crystal & space group & system & method & remark & calculated bandgap energy [eV] & expt. \\
\hline
orthorhombic Co$_3$Ir$_2$ & Immm & (001) slab, 6.5 Å film & BLYP & - & 0.0 & - \\
orthorhombic Al$_2$GaAs$_3$ & Imm2 & (100) slab, 6.1 Å film & HSE06@PBE & - & 1.0 & - \\
Cd3SeTe2 & I-4m2 & - & AM05 & - & 0.6 & - \\
YCI & - & sheet & rSCAN & - & 0.0 & - \\
trigonal Ga$_3$InSe$_4$ & P3m1 & - & PBE+D3(BJ) & - & 0.7 & - \\
orthorhombic WTaS$_4$ & Pmma & isolated sheet, 4 layers & PBE+rVV10L & - & 0.0 & - \\
AlBN2 & P3m1 & (11-20) surface, 4.3 Å film & PBEsol & - & 1.8 & - \\
tetragonal SnZrSr$_2$O$_6$ & I4/m & - & HSE06@PBE & - & 5.7 & - \\
L10 CuNi & P4/mmm & (110) slab, 5.2 Å film & PBEsol & - & 0.0 & - \\
tetragonal LaSi$_2$NbO$_8$ & I$\bar{4}$m2 & (100) slab, 10.4 Å film & HSE06@PBE & - & 4.3 & - \\
OsSnS & Pmn21 & (100) surface, 6.1 Å film & PBEsol & doubtful: the gap is so narrow that the bands may be crossed or inverted & 0.1 & - \\
tetragonal AlSiGeTaO$_8$ & I$\bar{4}$m2 & - & r2SCAN & - & 4.4 & - \\
bcc Fe & - & - & PBEsol & - & 0.0 & band gap = 0 eV (a metal, no gap) \\
wurtzite BN & - & - & GLLB-SC & - & 7.7 & BN (hexagonal, P63/mmc): band gap = 6.4 eV (approximate) \\
orthorhombic Hg$_2$SiO$_4$ & Fddd & - & HSE06 & - & 2.9 & - \\
monoclinic SnSiO$_4$ & P2$_1$ & (001) slab, 9.4 Å film & HSE06@PBE & - & 4.3 & - \\
Cs2Y2Hg2Se3S3 & Cm & - & PBE0@PBE & - & 3.2 & - \\
t-ZrO$_2$ & - & - & PBE0 & - & 6.5 & band gap = 5.8 eV (tetragonal) \\
HfTi2ZrO8 & P422 & - & LAK & - & 3.5 & - \\
rock salt KH & - & (110) slab, 11.9 Å film & rev-vdW-DF2 & - & 2.2 & - \\
ferroelectric NbLiO$_3$ & R3c & - & HSE06@PBE & - & 5.5 & optical gap = 3.81 eV (optical absorption) \\
MoAg & P21/m & (010) surface, 6.1 Å film & PBEsol & - & 0.0 & - \\
monoclinic TiHfO$_4$ & C2/m & - & PBEsol & - & 2.8 & TiHfO4 (orthorhombic, Pbcn): optical gap = 3.42 eV (film, as deposited, indirect allowed transition, XPS Hf:Ti 0.48:0.52, optical absorption) \\
B19 WIr & Pmma & (001) surface, 14.6 Å film & PBEsol & - & 0.0 & - \\
LaSe & - & (110)-cut slab, about 8 Å thick, with Y for the outermost La & optB88-vdW & - & 0.0 & - \\
tetragonal AlLaCaO$_4$ & I4mm & (100) slab, 3.7 Å film & HSE06@PBE & - & 4.5 & - \\
monoclinic W$_2$NbSi$_6$ & C2/m & (110) slab, 8.6 Å film & LDA (VWN) & - & 0.0 & - \\
trigonal GaAl$_5$N$_6$ & P31m & (10$\bar{1}$0) slab, 9.4 Å film & PBE+D3 & - & 2.8 & - \\
alpha-Ti & - & (0001) slab, 13.9 Å film & r2SCAN & - & 0.0 & bulk Ti (P63/mmc): band gap = 0 eV (a metal, no gap) \\
hexagonal diamond Sn & P63/mmc & - & r2SCAN+D3(BJ) & - & 0.0 & Sn (α, Fd-3m): band gap = 0.0 eV (0 K) \\
monoclinic Sn$_4$MgSe$_3$Te$_2$ & Cm & - & PBE & - & 0.2 & - \\
SnSi3 & P3m1 & (11-20) surface, 6.1 Å film, hydrogen-capped & LDA & - & 1.9 & - \\